Compound & Symmetry & System & Method & Remark & Result & lab value \\
\hline
alpha′-FeCo & - & - & PET-OMat-S (machine-learned potential) & - & cell volume per atom 11.5 A^3/atom & volume 11.66 Å³/atom (diffraction) \\
monoclinic In₆PN₂Sb₃ & Cm, monoclinic & - & HSE06 hybrid DFT & - & E_f 0.20 eV atom⁻¹ & - \\
G-phase Al₁₂Mn & - & under uniaxial strain of +0.75% in the [111] direction & DFT (PBEsol) & - & cell volume per atom 15.8 A^3/atom & - \\
Ti4N3 & I4/mmm & - & SevenNet-0 (machine-learned potential) & - & G_VRH 138.0 GPa; Hill-averaged Young's modulus 351.0 GPa; stiffness matrix element C11 529.5 GPa; stiffness matrix element C12 138.4 GPa; stiffness matrix element C13 130.1 GPa; stiffness matrix element C33 454.6 GPa & - \\
monoclinic SiF₄ & C2/c, monoclinic & biaxially strained by +2% in the (001) plane & r2SCAN+D3(BJ) & - & cell volume per atom 14.0 A^3/atom & unstrained SiF4 (I-43m): volume 15.83 Å³/atom (diffraction) \\
PtSTe & F-43m & - & DFT (PBEsol) & - & calculated energy gap 0.60 eV & - \\
rhombohedral CoIr₂Ru₂ & R3m, rhombohedral & - & PBEsol+DMFT & - & maximum long-time d-shell magnetic moment in the paramagnetic phase 0.604 μB; max. instantaneous d moment 1.585 μB & - \\
C6Cl4O2 & P21/c & - & r2SCAN+rVV10 & - & cell volume per atom 16.3 A^3/atom & volume 17.01 Å³/atom (100 K, diffraction) \\
orthorhombic SnAg₂MgTe₄ & Aem2, orthorhombic & - & HSE06 hybrid DFT & - & calculated energy gap 0.83 eV & - \\
monoclinic GaInCl₆ & C2, monoclinic & - & DFT-LDA & - & cell volume per atom 23.2 A^3/atom & - \\
rhombohedral NiBaCl₆ & R-3m, rhombohedral & P = 4 GPa & HSE06 hybrid DFT & - & energy at which optical absorption first reaches 10 per micrometre 1.516 eV; reflectivity R(λ = 589 nm) 37.87 %; 589 nm refractive index 3.308; extinction coefficient κ (λ = 589 nm) 1.654; 193 nm refractive index 1.407; extinction coefficient κ (λ = 193 nm) 0.216 & - \\
cubic Li₆PO₅F & F-43m, cubic & - & HSE06+BSE & - & binding energy of the lowest Q = 0 exciton 1.691 eV; lowest dipole-allowed exciton energy 5.587 eV; energy at which optical absorption first reaches 10 per micrometre 5.375 eV; reflectivity R(λ = 589 nm) 5.779 %; 589 nm refractive index 1.633 & - \\
triclinic C₆H₁₄N₄O₄Te₂ & P-1, triclinic & - & r2SCAN+D3(BJ) & - & longest O bond length in the first coordination shell 1.446 angstrom & - \\
tetragonal ZnMg₄SeTe₄ & I-4m2, tetragonal & cell parameters taken from Cd₄ZnSeTe₄ & HSE06 hybrid DFT & - & calculated energy gap 2.65 eV & - \\
tetragonal ZnAuRhNb & I-4m2, tetragonal & - & r2SCAN meta-GGA & - & cell volume per atom 15.5 A^3/atom & - \\
tetragonal BiNiNO & P4/nmm, tetragonal & P = 3 GPa & DFT (PBEsol) & - & calculated energy gap 0.00 eV & - \\
wurtzite InP & P6₃mc, hexagonal & - & Vashishta (force field) & - & cell volume per atom 25.8 A^3/atom & InP (F-43m): volume 25.27 Å³/atom (diffraction) \\
Ag2AuCu5 & Imma & - & WC & - & density of electronic states g(E) within roughly 0.4 eV on either side of the Fermi level 0.268 states/eV per atom & - \\
monoclinic MoSSe & Pm, monoclinic & - & GFN1-xTB (tight binding) & doubtful: it relaxed to a cell whose proportions differ from the given one's by over 8% & effective mass of electrons 0.87 mₑ & - \\
monoclinic C₄H₇I₂NS₂ & Cc, monoclinic & P = 10 GPa & MS-PBEl & - & harmonic mean of the directional hole effective masses 1.600 mₑ & - \\
tetragonal Sn₃ZnPt₄Ce₂ & P-4m2, tetragonal & biaxially strained by -2.25% in the (110) plane & PET-OMat-S (machine-learned potential) & - & strain energy 0.410 meV atom⁻¹; mean in-plane stress (negative in compression) -0.212 GPa & - \\
orthorhombic AlIn₂P₃ & Imm2, orthorhombic & - & mBJ & - & effective mass of electrons 0.17 mₑ & - \\
LaCuAuGa2 & I-4m2 & - & HSE06 hybrid DFT & without LO-TO splitting & ω_max(Γ) 211 cm⁻¹ & - \\
rhombohedral As₄Te₃ & R-3m, rhombohedral & (0001) plane strained biaxially by +1.6%, remaining dimensions unchanged & r2SCAN meta-GGA & - & calculated energy gap 0.00 eV & - \\
orthorhombic GaNdO₃ & - & - & PBE0 & - & maximum local spin moment 2.836 μB & ordered moment 1.1 μB (for Nd, roughly, below about 1 K, by neutron diffraction, on a powder) \\
tetragonal Co₄TaTi₃ & P4/mmm, tetragonal & - & SevenNet-l3i5 (machine-learned potential) & - & E_f -0.35 eV atom⁻¹ & - \\
Sc2ZrTaN4 & P2/m & +1.5% uniaxial strain along [001] & PET-OMat-S (machine-learned potential) & - & cell volume per atom 11.5 A^3/atom & - \\
monoclinic BiCsH & C2/m, monoclinic & - & PBEsol+D3(BJ) & doubtful: it includes the strain energy of another functional's geometry & E_f -0.16 eV atom⁻¹ & - \\
tetragonal Ti₂LaNaO₆ & P4/mmm, tetragonal & - & AM05 & doubtful & harmonic mean of the directional hole effective masses 1.221 mₑ & - \\
KBe4As3 & P4/mmm & - & DFT (PBEsol) & - & lowest Γ-point phonon frequency excluding acoustic modes (imaginary reported as negative) 69.73 cm⁻¹ & - \\
orthorhombic Hg₃Pt₃La₂ & Amm2, orthorhombic & biaxially strained by -1.6% in the (001) plane & DFT (PBEsol) & - & density of electronic states g(E) within roughly 0.2 eV on either side of the Fermi level 0.521 states/eV per atom; strain energy 4.296 meV atom⁻¹; mean in-plane stress (negative in compression) -2.016 GPa & - \\
RbScGaF7 & Amm2 & -2.4% uniaxial strain along [001] & DFT (PBEsol) & - & cell volume per atom 13.3 A^3/atom & - \\